Computed values

Ge2O6Sn (C2, No. 5)
functional: GGA-PBEsol
me*: 0.38 m_e

tetragonal AGS, neutral Ag-site vacancy, 32 atoms per supercell
functional: LAK
largest local magnetic moment (spin contribution): 0.053 μ_B

C4TaW3 (Pm-3m, No. 221)
functional: PET-OMAD-S (machine-learned potential)
V/N: 10.4 Å³/atom

dititanium nitride (001) surface (I4_1/amd, No. 141), 4.4 Å thick layer
functional: RPBE
electron work function: 3.09 eV

AlN (Fm-3m)
functional: PBE0@PBE
theoretical minimum direct band gap: 7.827 eV
measured: AlN (F-43m): smallest direct gap 5.93 eV (film, spectroscopic ellipsometry)

MgSe2Zn (110) surface (P4/mmm, No. 123), 8.2 Å thick layer
functional: GGA-PBEsol
remark: doubtful: the k-mesh, or the interpolation on it, may be too coarse
electron work function: 5.13 eV

BiSbTe3 (P2/m, No. 10)
functional: r²SCAN
remark: doubtful: it includes the strain energy of another functional's geometry
Bi2Te3–Sb2Te3 mixing energy (R-3m endmembers as reference): 1.771 meV/atom

NiPt (11-20) surface (R-3m, No. 166), 4.0 Å thick layer
functional: revPBE
theoretical band gap: 0.00 eV
measured: bulk Pt0.5Ni0.5 (alloy, disordered fcc, Fm-3m): band gap 0 eV (a metal, no gap)